Calculated properties

hybrid DFT (HSE06) predicts that As1 Li3 (P6/mmm, No. 191) has a calculated E_gap of 1.51 eV. DFT (LDA) predicts that Al3 O6 Y1 (R3, No. 146) (-2.4% [0001] uniaxial strain) has an average strain perpendicular to the loading direction of 0.473 %. DFT (LDA) predicts that As1 Ge1 P1 Zn1 (R3m, No. 160) ((0001) in-plane biaxial strain of +2%, no out-of-plane cell relaxation) has a density of states N(E) averaged over approximately EF ± 0.2 eV of 0.213 states/eV per atom, an average electron speed at the Fermi level of 4.463 10⁵ m/s, an E(ε) − E(0) of 9.132 meV per atom and an average in-plane normal stress (+ tensile, − compressive) of 3.335 GPa. EAM (force field) gives Pt2NiAg2Cu7 (Pmmm) a Hill shear modulus of 33.21 GPa, an E_Hill of 90.32 GPa, a VRH Poisson's ratio of 0.360, a polycrystalline longitudinal sound velocity of 3.575 km/s, a polycrystalline shear wave velocity of 1.673 km/s and a Debye temperature ΘD from the average sound velocity of 238.9 K. HSE06@PBE gives Br6 Cd1 Pt1 (R-3m, No. 166) a calculated direct band gap of 2.092 eV. DFT (r2SCAN) gives Al2 Ti1 (Cmmm, No. 65) (ε = +2% along [010], all other strain components zero) a density of states N(E) averaged over approximately EF ± 0.2 eV of 0.411 states/eV per atom, an E(ε) − E(0) of 4.285 meV per atom and a uniaxial tensile stress (negative in compression) of 4.324 GPa. DFT (PBEsol) predicts that stishovite (SiO2) (P4_2/mnm, No. 136) has a volume per atom of 7.9 A^3/atom. In experiments on it, the volume is 7.76 Å³/atom (diffraction). GFN1-xTB (tight binding) predicts that rock-salt GaN has an incompressibility of 115 GPa. Experimentally, it has a bulk modulus of 208 GPa (NaCl type, bulk material, high-pressure phase, high-pressure X-ray diffraction). MACE-MPA-0 (machine-learned potential) predicts that CsLiO (Cmcm) (remark: doubtful: it relaxed to a cell whose proportions differ from the given one's by over 8%) has a volume per atom of 26.9 A^3/atom. DFT (r2SCAN) predicts that Ir1 O4 Ta1 (Pmmm, No. 47) has a calculated density of 10.64 g/cc, a mean nearest-neighbour (NN) spacing of 2.001 Å, a length of lattice vector a of 3.129 Å, a cell parameter along the b axis of 6.581 Å, a unit cell dimension c of 6.625 Å and an average Ir-site bond length (6 nearest neighbors) of 2.035 Å. DFT (PBEsol) predicts that BeSc2P2Se (P-6m2) has an E_f of -0.89 eV per atom. DFT (PBE) predicts that BaPbHf2O6 (P4/mmm) (+1.6% biaxial strain in the (001) plane, other dimensions held) has a calculated direct band gap of 3.608 eV. MACE-MPA-0 (machine-learned potential) gives Al3 As1 N1 P1 (P3m1, No. 156) (remark: without LO-TO splitting) a highest optical phonon frequency at Γ of 656 cm^-1. PET-OMat-S (machine-learned potential) gives gray As a largest normal-mode wavenumber at the simulation cell's Brillouin-zone center of 246.8 cm^-1. DFT (PBEsol) gives InGaAsSb (Pmm2) (-1.5% biaxial strain in the (001) plane) a length of lattice vector a of 4.226 Å, a cell parameter along the b axis of 4.260 Å, a unit cell dimension c of 6.208 Å, a calculated density of 5.665 g/cc, a mean nearest-neighbour (NN) spacing of 2.569 Å and a min. As–1NN distance of 2.513 Å. PET-MAD-S 1.6 (machine-learned potential) predicts that Ni6MgAlC2 (P4/mmm) has a volume per atom of 10.7 A^3/atom. DFT (PBEsol) predicts that Co1 Ge1 Ni1 Si1 (P2_1, No. 4) ((001) in-plane biaxial strain of +1%) has a maximum distance from Co to its first-shell neighbors of 2.827 Å and an εzz (z normal to the (001) plane) of -0.995 %. DFT (r2SCAN) predicts that Al3 Mg1 (Cmmm, No. 65) ((001) in-plane biaxial strain of -1.5%) has a volume per atom of 17.0 A^3/atom. optB88-vdW gives Al2 B1 In3 N6 (Cm, No. 8) (remark: doubtful: it includes the strain energy of another functional's geometry) an E_f of -0.47 eV per atom. DFT (PBE) predicts that C2 Ge2 Si3 Sn1 (Cm, No. 8) ((001) in-plane biaxial strain of +1%) has a calculated E_gap of 0.00 eV. DFT (PBEsol) gives C3 Ge1 Si3 Sn1 (R3m, No. 160) (+0.5% [1-100] uniaxial strain) a calculated E_gap of 0.00 eV. DFT (PBE) gives Co1 Li2 O4 Ti1 (P2/m, No. 10) a total magnetic moment per atom of 0.12 μ_B/atom. DFT (PBEsol) predicts that ordered W0.5Mo0.5N (P3m1, No. 156) has a length of lattice vector a of 2.904 Å, a unit cell dimension c of 6.311 Å, a calculated density of 11.09 g/cc, a mean nearest-neighbour (NN) spacing of 1.978 Å, a min. N–1NN distance of 1.968 Å and a maximum distance from N to its first-shell neighbors of 2.056 Å. DFT (PBEsol) gives Cu1 Ir1 (P-6m2, No. 187) (-1.5% [1-100] uniaxial strain) a density of states N(E) averaged over approximately EF ± 0.2 eV of 1.166 states/eV per atom, an average electron speed at the Fermi level of 3.072 10⁵ m/s, an E(ε) − E(0) of 3.115 meV per atom and a uniaxial tensile stress (negative in compression) of -5.280 GPa. DFT (PBEsol) predicts that Ag1 N1 O3 (R3c, No. 161) (+1% [0001] uniaxial strain) has an E(ε) − E(0) of -0.002 meV per atom and a uniaxial tensile stress (negative in compression) of 0.188 GPa. DFT (PBE) predicts that GaAl2NSb2 (P3m1) has a density of states N(E) averaged over approximately EF ± 0.2 eV of 0.204 states/eV per atom. DFT (r2SCAN) gives C1 Hf7 N6 (R-3m, No. 166) ((0001) in-plane biaxial strain of +1%) a length of lattice vector a of 3.235 Å, a unit cell dimension c of 54.49 Å, a calculated density of 13.57 g/cc, a mean nearest-neighbour (NN) spacing of 2.265 Å, a min. Hf–1NN distance of 2.261 Å and a maximum distance from Hf to its first-shell neighbors of 2.318 Å. DFT (PBEsol) gives Cr2 Sc1 (P6_3/mmc, No. 194) a density of states N(E) averaged over approximately EF ± 0.4 eV of 1.361 states/eV per atom. DFT (PBEsol) predicts that Hg3 Mg3 S5 Se1 (P3m1, No. 156) has a volume per atom of 24.5 A^3/atom. DFT (PBE) predicts that stannite Cu2MnSnS4 (I-42m, No. 121) (+0.75% [100] uniaxial strain) has a volume per atom of 20.7 A^3/atom. DFT (PBEsol) predicts that Mo4 N6 Ti1 Zr1 (P-3m1, No. 164) has a volume per atom of 10.0 A^3/atom. PET-OMAD-S (machine-learned potential) gives Ge11 Si1 (Cm, No. 8) a wavenumber of the lowest-lying optical phonon at the Brillouin zone centre (negative if imaginary) of 58.71 cm^-1.